Computed values

wolframite indium tantalate / DFT-r2SCAN / V/N: 12.1 Å3/atom [experimental value: volume 11.98 Å³/atom (diffraction)]